Crystal	Symmetry	Theory	E<sub>f</sub> [eV atom⁻¹]	expt.
Na<sub>3</sub>AlF<sub>6</sub>	P-31c	r²SCAN+rVV10	-3.4	Na3AlF6 (P21/c): formation enthalpy = -3312 kJ/mol (298 K, Kubaschewski's thermochemical tables)
SmBi(AsO<sub>4</sub>)<sub>2</sub>	I-4	r2SCAN	-2.0	-
Rb2KGe3Cl9	P-1	r²SCAN+rVV10	-1.6	-
L12 FeNi<sub>3</sub>	-	r2SCAN	-0.1	-
Ba2LaTaO6	C2/m	r2SCAN	-3.4	-
Zr3ON2	P-3m1	r2SCAN	-2.1	-
Tl<sub>2</sub>Ca<sub>2</sub>O<sub>3</sub>	R-3m	HSE06	-1.9	-
CrOBr<sub>2</sub>	C2/m	r²SCAN+rVV10	-1.2	-
ZnNiF<sub>6</sub>	P312	r²SCAN+U	-1.9	-
ZnAl<sub>2</sub>Se<sub>4</sub>	Pmm2	r2SCAN	-0.9	-
SrPt<sub>2</sub>As<sub>2</sub>	P2<sub>1</sub>/c	r2SCAN	-0.9	-
Rb<sub>3</sub>HfBiS<sub>2</sub>	Imm2	r²SCAN+rVV10	-1.2	-